Bi4 Ga1 In5 N2 in C2
functional: PET-OMat-S (machine-learned potential)
V/N: 28.2 Å³ per atom

NbAs in I41md, +2% biaxial strain in the (110) plane
functional: DFT (LDA)
V/N: 17.4 Å³ per atom
measured: unstrained NbAs (I41md): volume 17.39 Å³/atom (diffraction)

SrTiSi2O7 in Cmcm, +1.5% uniaxial strain along [001]
functional: MS1
V/N: 12.8 Å³ per atom

Ni5 Sn1 in Cmmm
functional: DFT-PBEsol
V/N: 11.7 Å³ per atom

MgCdZn2Te4 in Amm2
functional: optB88-vdW
V/N: 32.7 Å³ per atom

As2 La6 P1 Sb3 in C2/m
functional: MACE-MPA-0 (machine-learned potential)
V/N: 32.0 Å³ per atom

Al1 As4 Ga2 In1 in Cm
functional: DFT-PBEsol
V/N: 24.0 Å³ per atom

Cu1 Mg2 Ni1 in Fm$\bar{3}$m
functional: PET-OMat-S (machine-learned potential)
V/N: 14.7 Å³ per atom